PET-OMat-S (machine-learned potential) gives Ru2Ni2Ge3Si [Pm] a mean atomic volume of 14.1 Å3/atom.
PBEsol gives NaCl-type potassium bromide (-1.5% uniaxial deformation along [111]) a mean atomic volume of 35.1 Å3/atom. Measurements on unstrained KBr (Fm-3m) find a volume of 35.69 Å³/atom (diffraction).
PET-OMat-S (machine-learned potential) gives MnIn2SnO6 [R3] (+1.5% (10-10) biaxial strain) a mean atomic volume of 13.1 Å3/atom.
r2SCAN gives La4PtSeS2 [Imma] (Imma ordering, 46% unlike pairs) a mean atomic volume of 27.1 Å3/atom.
MACE-MPA-0 (machine-learned potential) predicts that Sr4Bi2Se [I4/mmm] has a mean atomic volume of 40.7 Å3/atom.
HSE06 predicts that MgCdGe2O4 [Pmm2] has a mean atomic volume of 14.9 Å3/atom.
HSE06 gives RbGaBiH [P3m1] a mean atomic volume of 28.1 Å3/atom.
HSE06 gives cobalt phosphoselenide (CoPSe) [P21/c] (at 3 GPa) a mean atomic volume of 14.4 Å3/atom.
PET-OMat-S (machine-learned potential) gives Ru2Ir9Co [P4/mmm] (+1.2% (001) biaxial strain) a mean atomic volume of 14.3 Å3/atom.
SevenNet-l3i5 (machine-learned potential) predicts that PdGa2F5 [P4/mmm] has a mean atomic volume of 17.0 Å3/atom.
HSE06 predicts that Cd6S5Te [R3] (at 6 GPa) has a mean atomic volume of 24.7 Å3/atom.
EAM (force field) gives Pt8Cu [I4/mmm] a mean atomic volume of 14.5 Å3/atom.
BEEF-vdW predicts that Pd2Ni2GeTi [P4mm] has a mean atomic volume of 14.5 Å3/atom.
MS0 predicts that CrSnO2 [P63/mmc] (parallel spin configuration) has a mean atomic volume of 13.3 Å3/atom.
r2SCAN gives copper aluminate spinel a mean atomic volume of 9.4 Å3/atom. In experiments on CuAl2O4 (Fd-3m), the volume is 9.33 Å³/atom (diffraction).
PET-OMAD-S (machine-learned potential) predicts that HfTiNbSn [P4mm] (-0.8% (001) biaxial strain) has a mean atomic volume of 18.8 Å3/atom.
PET-OMat-S (machine-learned potential) predicts that InB3SbAs3 [P1] has a mean atomic volume of 18.5 Å3/atom.
HSE06 predicts that MgAg2MnO4 [P2/m] (-2.25% (001) biaxial strain) has a mean atomic volume of 11.4 Å3/atom.
PET-OMat-S (machine-learned potential) predicts that Nb2Mo5Co [Pmmm] has a mean atomic volume of 15.8 Å3/atom.
r2SCAN gives MnCoAl4O8 [F-43m] (remark: not the ground state) a mean atomic volume of 9.6 Å3/atom.
PET-OMat-S (machine-learned potential) predicts that Ti2Ru4Ni2Al3Si [I4mm] (-2% biaxial strain in the (001) plane) has a mean atomic volume of 13.0 Å3/atom.
rev-vdW-DF2 gives indium(III) telluride (In2Te3) [Cmc21] (-0.5% (001) biaxial strain) a mean atomic volume of 33.9 Å3/atom. In experiments on unstrained In2Te3 (F-43m), the volume is 35.18 Å³/atom (diffraction).
MACE-MPA-0 (machine-learned potential) predicts that Mn3P [Cmcm] (-1.6% uniaxial deformation along [010]) has a mean atomic volume of 11.5 Å3/atom. Experimentally, unstrained Mn3P (I-4) has a volume of 12.13 Å³/atom (diffraction).
PET-MAD-S 1.6 (machine-learned potential) predicts that BeCu2ZrS4 [Fmm2] has a mean atomic volume of 18.3 Å3/atom.
PBEsol predicts that In5NSb4 [R3m] has a mean atomic volume of 30.5 Å3/atom.
PBEsol gives CdRh2Se4 [C2/m] a mean atomic volume of 20.9 Å3/atom.
WC predicts that SnPbMg2Se2Te2 [P3m1] (-3% (0001) biaxial strain) has a mean atomic volume of 29.9 Å3/atom.
MACE-MPA-0 (machine-learned potential) predicts that Mg5NiIn [P4/mmm] has a mean atomic volume of 21.1 Å3/atom.
SevenNet-l3i5+D3(BJ) (machine-learned potential) gives HfZrPdS6 [P1] (+2% (010) biaxial strain) a mean atomic volume of 20.2 Å3/atom.
r²SCAN+rVV10+SOC predicts that PSiF7 [P-1] has a mean atomic volume of 13.6 Å3/atom.
PBEsol gives zinc antimonate (ZnSb2O6) [P-31m] a mean atomic volume of 11.7 Å3/atom. Measurements on ZnSb2O6 (P42/mnm) find a volume of 11.19 Å³/atom (diffraction).
MEAM (force field) predicts that Pt7Ni4 [P-1] has a mean atomic volume of 13.7 Å3/atom.